Crystal, Symmetry, Functional, Remark, Result, experiment
Pb16AuTi15O48, "I4mm, #107", DFT (r2SCAN), the magnetic order is undecided, maximum local moment m_max 0.50 Bohr magnetons; magnetisation μ_0M 0.01 T; E(lowest non-FM order) − E(FM) 0.0 meV per magnetic atom, -
Zr2FeGa8, "P4/mmm, #123", DFT (r2SCAN), -, maximum local moment m_max 1.58 Bohr magnetons; magnetisation μ_0M 0.00 T; absolute spin polarisation at the Fermi level 0.00 %; E(lowest non-FM order) − E(FM) -58 meV per magnetic atom, -
FePt, R-3m, DFT (r2SCAN), -, maximum local moment m_max 3.18 Bohr magnetons; magnetisation μ_0M 1.40 T; absolute spin polarisation at the Fermi level 59 %; E(lowest non-FM order) − E(FM) 39 meV per magnetic atom, "FePt (P4/mmm): saturation magnetisation = 1.43 T (298 K); FePt (chemically ordered): ordered moment = 2.8 μB (for Fe, neutron diffraction)"
dittmarite-type KMnPO4·H2O, -, r2SCAN+U+rVV10, -, maximum local moment m_max 4.21 Bohr magnetons; magnetisation μ_0M 0.00 T; E(lowest non-FM order) − E(FM) -10 meV per magnetic atom, -
RbKMnCl4, "P2_1/m, #11", r2SCAN+U+rVV10, the magnetic order is undecided, maximum local moment m_max 4.30 Bohr magnetons; magnetisation μ_0M 0.00 T; E(lowest non-FM order) − E(FM) 0.0 meV per magnetic atom, -
GdBiSe3, "R3m, #160", DFT (r2SCAN), -, maximum local moment m_max 6.99 Bohr magnetons; magnetisation μ_0M 0.00 T; E(lowest non-FM order) − E(FM) -1 meV per magnetic atom, -
La4AgO7, "C2/m, #12", hybrid DFT (HSE06), -, maximum local moment m_max 0.30 Bohr magnetons; magnetisation μ_0M 0.00 T, -
gadolinium stannate (Gd2Sn2O7), "Fd-3m, #227", DFT (r2SCAN), -, maximum local moment m_max 6.85 Bohr magnetons; magnetisation μ_0M 0.00 T; E(lowest non-FM order) − E(FM) -3 meV per magnetic atom, "ordered moment = 6 μB (pyrochlore, for Gd, 0.1 K, powder neutron diffraction)"